Calculated properties

formula; space group; system; functional; remark; calculated minimum vertical band gap [eV]; experiment
K1 P3; I4/mcm, tetragonal; -; r2SCAN+D3(BJ)-ATM; -; 1.390; -
Zn2SeTe; P3m1; -; DD-RSH-CAM; -; 1.683; ZnSe0.5Te0.5 (alloy, F-43m): band gap 2.3 eV
Li2BaGeSe2S2; Fmm2; -; DSH; -; 3.650; -
Ag4 O3 S3; P1, triclinic; -1% equibiaxial strain in (100); LDA; doubtful: the gap is so narrow that the bands may be crossed or inverted; 0.123; -
Al5 As1 P4; Imm2, orthorhombic; pressurized to 8 GPa; HSE; -; 1.955; -
Si2 Sn1; I4₁/amd, tetragonal; -1.5% equibiaxial strain in (001); MN15-L; -; 0.477; -
Ba1 N2 Sn1; P4/nmm, tetragonal; -; HSE; -; 1.120; -
monoclinic zinc tungsten oxide; -; [001] axis strained uniaxially by -2.4%; GW (G₀W₀@HSE06); -; 4.969; -
Na1 Nb1 S2; P-6m2, hexagonal; -; HSE03; -; 1.712; -
scheelite-type scandium orthovanadate; I4₁/a, tetragonal; +0.75% equibiaxial strain in (001); GW (G₀W₀@r2SCAN); -; 4.057; unstrained ScVO4 (I41/amd): optical gap 3.49 eV (77 K, lowest band of the luminescence excitation spectrum)
Au1 C2 Cs1; P4/mmm, tetragonal; -; HSE; -; 2.889; -
Li2CdI4; Cmmm; -; HSE; -; 3.223; -